First-principles data

CdAlBO4 (I-4), start: r²SCAN by GW (G0W0@r²SCAN) → computed energy gap 5.9 eV
TiPN3 (Cc, #9) by DD-r²SCANH → computed energy gap 3.0 eV
YBO2Se (Cmc21, #36) by DFT-HSE06 → computed energy gap 3.3 eV [measured: band gap = 3.45 eV (optical)]
TlGeI2Cl (Cc, #9) by r²SCAN+rVV10 → computed energy gap 1.0 eV
RhReAs2Te2 (P-1) by DFT-HSE06 → computed energy gap 0.3 eV
BS (P42/m) by DFT-HSE06 → computed energy gap 2.7 eV [measured: BS (rhombohedral layered r-BS, R-3m): band gap = 3.1 eV (powder, 300 K, UV-visible absorption spectroscopy)]
calcium tin chloride (CaSn2Cl6) (P-31m, #162) by DFT-r2SCAN → computed energy gap 3.0 eV
barium lead chloride (Ba3Pb2Cl10) (Pnma, #62) by r²SCAN+rVV10 → computed energy gap 4.7 eV
CsNbO3 (C2/m) by DFT-HSE06 → computed energy gap 4.3 eV
TlLuSi2O7 (C2, #5) by DFT-r2SCAN → computed energy gap 2.7 eV
silver astatide (Fm-3m, #225) by DFT-HSE06 → computed energy gap 0.9 eV
Sr2H2IBr (P21/m, #11) by DD-r²SCANH with spin-orbit coupling → computed energy gap 5.4 eV
strontium metaborate (Pbcn, #60) by r²SCAN+rVV10 → computed energy gap 5.6 eV
cesium lithium titanium oxide (Cs2Li2TiO4) (P-1, #2) by DFT-HSE06 → computed energy gap 5.5 eV
ZnHf(BO3)2 (R-3) by DFT-HSE06 → computed energy gap 6.6 eV
Zr2Be2SiB (Cmmm, #65), nonmagnetic calculation by DFT-r2SCAN → computed energy gap 0.0 eV